Simulation summary

Formula	Space group	System	Theory	Volume [Å³/atom]	measured
rhombohedral PbSi₄C₅	R3m	-1.2% equibiaxial strain in (0001)	GFN1-xTB (tight binding)	12.1	-
zinc-blende BeSe	F-43m	-	rSCAN	17.1	-
Y2InN3	I4/mmm	-	PBEsol	13.8	-
Li5BiO	F-43m	-	PBE+D3(BJ)+SOC	16.6	-
orthorhombic WMoN₂	Imm2	-	PBE	10.3	-
orthorhombic Ni₃Cu₃Sn₂	Pmm2	-0.5% equibiaxial strain in (001)	MACE-MPA-0 (machine-learned potential)	13.5	-
delta-tungsten mononitride	P6̄m2	+1.6% axial strain in the [11̄00] direction	r2SCAN	10.3	unstrained WN (P-6m2): volume 10.23 Å³/atom (diffraction)
HfZrNi2Si4	Pm	-0.75% biaxial strain in the (001) plane	PET-OMat-S (machine-learned potential)	14.3	-